First-principles data

- tetragonal CNb2Si (P4/mmm, tetragonal), (110) surface, 7.3 Å slab: optB88-vdW electron work function 4.58 eV
- trigonal FeNiTe2 (P-3m1, trigonal), (11-20) surface, 7.8 Å slab: optB86b-vdW (remark: doubtful) electron work function 4.44 eV
- 2H graphite (carbon), 2D form, number of layers: 1: rev-vdW-DF2 electron work function 4.40 eV [experiment: C (graphene, P63/mmc): work function 4.39 eV (monolayer, threshold X-PEEM)]
- hexagonal MnO2Zn (P-6m2, hexagonal), (11-20) surface, 7.1 Å slab: PBEsol (remark: not the ground state) electron work function 3.45 eV
- monoclinic CoGeIrSi (P21, monoclinic), (001) surface, 14.1 Å slab: optB86b-vdW electron work function 4.89 eV
- hexagonal LCO (P63mc, hexagonal), (11-20) surface, 4.3 Å slab: PBE electron work function 4.59 eV [experiment: LiCoO2 (R-3m): work function 4.36 eV (p-type)]
- MnP-type cobalt monophosphide, (100) surface, 10.0 Å slab: PBEsol electron work function 5.19 eV
- L10 NiPt, (110) surface, 9.5 Å slab: PBE electron work function 5.05 eV
- CoPdGe2 (P21), (001) surface, 14.6 Å film: PBEsol electron work function 4.59 eV
- orthorhombic Ge4TiV (F222, orthorhombic), (110) surface, 4.2 Å slab: PBEsol electron work function 4.54 eV
- Heusler GeMnRh2 (Fm-3m, cubic), (110) surface, 4.3 Å slab: PBEsol electron work function 4.71 eV
- orthorhombic AsNRu (Pmn21, orthorhombic), (100) surface, 8.5 Å slab: PBEsol electron work function 4.46 eV
- manganese(II) telluride, slab cut parallel to the (110) plane, ~10 Å thick, outermost Mn replaced by Sn: PBEsol electron work function 3.93 eV
- orthorhombic tantalum nickel sulfide (Cmcm, orthorhombic), 2D form, layer count 2: PBE+D3(BJ) electron work function 5.50 eV
- trigonal C3NbTa2 (P-3m1, trigonal), (10-10) surface, 5.4 Å slab: r2SCAN electron work function 4.28 eV
- Ta2VC3 (Immm), (010) surface, 8.7 Å film: PBEsol electron work function 3.82 eV
- orthorhombic ordered PtGe0.5Si0.5 (Pmc21, orthorhombic), (010) surface, 18.3 Å slab: PBE electron work function 4.60 eV
- O4RuW, slab cut parallel to the (010) plane, approximately 14 Å in thickness, {110}-oriented in the parent tetragonal frame, selenium in place of the outermost oxygen: PBEsol electron work function 4.72 eV
- β1-trinickel silicide, (111) surface, 4.0 Å slab: PBEsol electron work function 5.04 eV
- SnSTe (P3m1), sheet, 2 layers: LDA electron work function 5.02 eV
- elemental silver, slab cut parallel to the (001) plane, ~12 Å thick, outermost Ag replaced by Cu: LDA electron work function 4.72 eV
- tetragonal As2CaNi2 (I4/mmm, tetragonal), (100) surface, 6.2 Å slab: LDA electron work function 4.05 eV
- tetragonal HfOSi (P4/nmm, tetragonal), (100) surface, 6.5 Å slab: PBEsol electron work function 4.21 eV
- orthorhombic HfN3NbZr (Imm2, orthorhombic), (010) surface, 4.5 Å slab: PBEsol electron work function 2.85 eV
- delafossite CoO2Pd, (11-20) surface, 4.2 Å slab: r2SCAN electron work function 4.69 eV [experiment: CoO2Pd (R-3m): work function 7.8 eV (single crystal, (0001) face, scanning tunnelling microscopy)]
- bcc indium, (111) surface, 20.4 Å slab: r2SCAN electron work function 3.96 eV [experiment: In (I4/mmm): work function 4.12 eV]
- orthorhombic MoPt2 (Immm, orthorhombic), (001) surface, 16.5 Å slab: PBEsol electron work function 5.54 eV
- trigonal MnNiTe2 (P-3m1, trigonal), (10-10) surface, 10.5 Å slab: WC electron work function 4.68 eV
- rhombohedral zirconium monocarbide (R3m, rhombohedral), (11-20) surface, 9.9 Å slab: PBE electron work function 2.95 eV [experiment: ZrC (Fm-3m): work function 3.5 eV]
- Li2PdAl (F-43m), (110) surface, 8.6 Å film: r2SCAN electron work function 3.95 eV
- Al2CuMg, slab cut parallel to the (001) plane, ~7 Å thick, outermost Al replaced by Zn: PBE electron work function 4.01 eV
- cubic CuPt2Zn (Fm-3m, cubic), (110) surface, 4.2 Å slab: PBEsol electron work function 5.21 eV